How well do first-principles methods describe BaNd2Ti3O10 (P21/m)?

Volume. Calculations give 13.07 Å³/atom with PBE+D3, 13.38 Å³/atom with DFT-PBE, 13.79 Å³/atom with RPBE, 13.68 Å³/atom with revPBE, 13.08 Å³/atom with revPBE+D3 and 13.84 Å³/atom with BLYP. In the lab it is 12.99 Å³/atom (diffraction).